Computed values

Compound & Space group & lab value & Theory & Remark & Volume [Å^3/atom] \\
\hline
rutile-type manganous fluoride & - & volume 13.11 Å³/atom (diffraction) & revTPSS & - & 13.2 \\
rhombohedral Sb2Te3 & R-3m & volume 31.97 Å³/atom (302 K, diffraction) & DFT (PBEsol) & - & 31.5 \\
3R-indium(II) selenide & - & - & r2SCAN meta-GGA & - & 30.8 \\
hexagonal niobium disilicide & - & volume 14.60 Å³/atom (diffraction) & optB86b-vdW & - & 14.7 \\
Na2In2GeSe6 & Cc & volume 28.33 Å³/atom (293 K, diffraction) & optB86b-vdW & - & 28.8 \\
wulfenite (lead molybdenum oxide) & - & volume 14.88 Å³/atom (diffraction) & r²SCAN+rVV10 & - & 14.7 \\
Sn$_{4}$As$_{3}$ & R$\bar{3}$m & volume 24.76 Å³/atom (diffraction) & B3LYP & - & 28.0 \\
K2Hg(CN)4 & Fd-3m & volume 23.61 Å³/atom (diffraction) & SCAN & - & 23.5 \\
cubic strontium titanium trioxide & - & volume 11.91 Å³/atom (diffraction) & PET-MAD (a learned potential that was trained on r²SCAN), at its own relaxed structure and not DFT's & - & 11.9 \\
half-Heusler MnPtSn & F-43m & volume 20.48 Å³/atom (diffraction) & revPBE & - & 20.5 \\
pyrite-type SiAs2 & Pa-3 & volume 18.21 Å³/atom (diffraction) & vdW-DF2 & - & 21.7 \\
NaAsSe2 & Pbca & volume 26.13 Å³/atom (diffraction) & DFT (PBE) & - & 28.0 \\
isoferroplatinum (FePt$_{3}$) & - & volume 14.42 Å³/atom (diffraction) & vdW-DF-cx & - & 14.4 \\
europium hexaboride (EuB$_{6}$) & Pm$\bar{3}$m & volume 10.51 Å³/atom (diffraction) & DFT-LDA & - & 9.8 \\
β-cadmium diphosphide & - & volume 23.04 Å³/atom (diffraction) & revPBE & - & 24.5 \\
Yb$_{2}$Ni$_{12}$P$_{7}$ & P$\bar{6}$ & volume 12.36 Å³/atom (diffraction) & RPBE & - & 12.7 \\
K$_{3}$Ta$_{2}$AsSe$_{11}$ & Cc & volume 27.78 Å³/atom (diffraction) & vdW-DF3-opt2 & - & 27.2 \\
rock-salt rubidium fluoride & - & volume 22.43 Å³/atom (diffraction) & PET-OMat (a learned potential that was trained on PBE), at its own relaxed structure and not DFT's & - & 23.6 \\
trigonal Se & P3221 & volume 27.10 Å³/atom (diffraction) & PBE0 & - & 33.0 \\
rock-salt CaS & Fm-3m & volume 23.03 Å³/atom (diffraction) & HSE06+D3 & - & 22.0 \\
dipotassium magnesium dicarbonate (K$_{2}$Mg(CO$_{3}$)$_{2}$) & R$\bar{3}$m & - & r2SCAN meta-GGA & - & 12.0 \\
copper metaborate CuB2O4 & - & volume 8.82 Å³/atom (diffraction) & r²SCANh & - & 8.8 \\
Co2MnGe & Fm-3m & - & PBE0 & - & 12.6 \\
B6O & R-3m & volume 7.34 Å³/atom (diffraction) & r²SCAN+rVV10 & - & 7.3 \\
spinel manganese thiochromite & Fd$\bar{3}$m & volume 18.45 Å³/atom (diffraction) & LAK & - & 19.2 \\
Na2Mg(CO3)2 & R-3 & volume 10.54 Å³/atom (diffraction) & vdW-DF-cx & - & 10.6 \\
n = 2 Ruddlesden–Popper Sr$_{3}$Ti$_{2}$O$_{7}$ & - & volume 12.92 Å³/atom (diffraction) & SCAN & - & 12.8 \\
pyrite-type platinum diarsenide & - & volume 17.71 Å³/atom (diffraction) & AM05 & - & 17.8 \\
CdI2-type TiCl2 & P-3m1 & - & vdW-DF2 & it relaxed far from the starting structure & 23.7 \\
CsCl-type YRh & - & volume 19.77 Å³/atom (diffraction) & r²SCAN+rVV10 & - & 19.7 \\
L21 Ni$_{2}$NbSn & - & volume 14.74 Å³/atom (diffraction) & r2SCAN meta-GGA & - & 14.5 \\
Pd(IO3)2 & Pbca & volume 14.76 Å³/atom (293 K, diffraction) & rev-vdW-DF2 & - & 14.6 \\